Computed values

Q: What does SevenNet-0+D3(BJ) (machine-learned potential) give for Bi3SbTe6 in R3m (-1.6% biaxial strain in the (0001) plane)?
A: The volume is 32.6 Å³ per atom.

Q: What does vdW-DF-C09 give for PbCdSSe in R3m?
A: The bulk modulus is 64 GPa.

Task: estimate the PBE0@PBE result for zincblende HfC (remark: doubtful: the step to a band edge, which was taken from another method's bands, may not hold here).
Answer: calculated band gap 1.49 eV

Q: What does GGA-PBE give for a sheet of SnO (+0.75% uniaxial strain in its plane, at right angles to a shortest lattice vector)?
A: The mean distance to the nearest neighbour is 2.253 Å, the height between the outermost atoms is 2.359 Å, the shortest distance from O to its first shell of neighbours is 2.253 Å, the longest distance from O to its first shell of neighbours is 2.262 Å and the transverse strain in the plane is -0.770 %.

Task: estimate the PET-OMat-S (machine-learned potential) result for VNCl in Cmmm (remark: without LO-TO splitting).
Answer: highest zone-center phonon frequency 763 cm⁻¹

Q: What does AM05 give for ordered Hf0.25Zr0.75Se2 in P1?
A: The calculated smallest direct gap is 0.660 eV.

Task: estimate the LDA result for ordered Sn0.75Ge0.25O2 in C2/m.
Answer: hole mass (harmonic mean over directions) 1.572 m_e

Q: What does PET-OMAD-S+D3(BJ) (machine-learned potential) give for ordered GaTe0.25Se0.75 in P-3m1 (P-3m1 configuration, 17% heteroatomic pairs) (remark: without LO-TO splitting)?
A: The highest zone-center phonon frequency is 302 cm⁻¹.

Task: estimate the GW (G0W0 from PBE) result for ordered Ga0.5Al0.5P0.5As0.5 in R3m.
Answer: calculated band gap 1.84 eV

Q: What does LDA give for ordered CsSn0.5Ge0.5Cl3 in Pm?
A: The mean electron effective mass is 1.45 electron masses.

Q: What does PET-OMat-S (machine-learned potential) give for TiN (-1.5% (110) biaxial strain)?
A: The volume is 9.4 Å³ per atom.
In experiments on unstrained TiN (Fm-3m), the volume is 9.51 Å³/atom (diffraction).

Q: What does GGA-PBE give for Cd2HgSe3 in I-4m2?
A: The volume is 29.6 Å³ per atom.

Q: What does MACE-MPA-0 (machine-learned potential) give for Pt4As7Sb in R3?
A: The bulk modulus is 129 GPa.

Task: estimate the PBE+SOC result for orthorhombic Ag3Sn (+2.4% (010) biaxial strain).
Answer: density of states within about 0.2 eV of the Fermi level 0.291 states/eV per atom

Task: estimate the GGA-PBEsol result for a 2D form of GaSe (+1.6% in-plane biaxial strain).
Answer: electron affinity 4.08 eV

Q: What does PBE+U give for Ni2Ga4O9 in Pbam?
A: The volume is 13.2 Å³ per atom.

Q: What does GGA-PBE give for VPtSi in F-43m?
A: The density of states within about 0.2 eV of the Fermi level is 0.785 states/eV per atom, the mean Fermi velocity is 1.686 10⁵ m/s, the spin polarisation near the Fermi level is 96.93 % and the largest spin moment on one atom is 0.971 μB.

Q: What does r2SCAN+D3(BJ) give for simple cubic Si?
A: The density of states within about 0.2 eV of the Fermi level is 0.393 states/eV per atom and the mean Fermi velocity is 13.64 10⁵ m/s.

Task: estimate the GFN1-xTB (tight binding) result for ordered Ge0.3125Si0.6875 in Pm (+2% (010) biaxial strain).
Answer: energy relative to the unstrained cell 8.851 meV/atom and mean in-plane stress, positive in tension 3.030 GPa

Task: estimate the GGA-PBEsol result for a sheet of HfZrS4 (remark: doubtful).
Answer: mean electron effective mass 0.45 electron masses

Q: What does rSCAN give for La4YLuO9 in Cm (+1% (100) biaxial strain)?
A: The calculated smallest direct gap is 4.431 eV.

Q: What does PBE+D3(BJ) give for MoSSe in P3m1 (+1.5% (0001) biaxial strain)?
A: The volume is 18.9 Å³ per atom.

Q: What does GGA-PBEsol give for B4NPSb2 in R3m?
A: The volume is 13.4 Å³ per atom.

Task: estimate the PET-OMAD-S (machine-learned potential) result for TiTaCN in R3m.
Answer: volume 10.2 Å³ per atom

Task: estimate the HSE06@PBE result for LaYAl2O6 in I-42m (biaxially strained by -3% in the (001) plane, cell otherwise fixed).
Answer: calculated band gap 5.31 eV

Task: estimate the PBE0@PBE result for Na2H6SeSO10 in P1.
Answer: calculated band gap 6.88 eV

Task: estimate the r²SCAN result for Sc2YInO6 in R3 (biaxially strained by +1.5% in the (0001) plane, cell otherwise fixed).
Answer: energy relative to the unstrained cell 7.214 meV/atom and mean in-plane stress, positive in tension 6.365 GPa

Q: What does MACE-MPA-0+D3(BJ) (machine-learned potential) give for α-Mg3Sb2 (-1.5% (0001) biaxial strain)?
A: The energy relative to the unstrained cell is 3.225 meV/atom and the mean in-plane stress, positive in tension is -1.376 GPa.

Task: estimate the LDA result for theta-Al2O3 in C2/m (biaxially strained by +1.6% in the (001) plane, cell otherwise fixed).
Answer: mean electron effective mass 0.37 electron masses

Q: What does GGA-PBE give for vacancy-ordered double perovskite Cs2TeCl6 in Fm-3m?
A: The volume is 34.7 Å³ per atom.
Measurements on Cs2TeCl6 (Fm-3m) find a volume of 31.69 Å³/atom (diffraction).

Task: estimate the GGA-PBEsol result for WB4 in Immm (+0.75% (001) biaxial strain).
Answer: density of states within about 0.2 eV of the Fermi level 0.083 states/eV per atom, energy relative to the unstrained cell 1.978 meV/atom and mean in-plane stress, positive in tension 4.946 GPa

Q: What does PET-OMat-S (machine-learned potential) give for PdPt3 in Pmmm?
A: The formation energy is -0.03 eV per atom.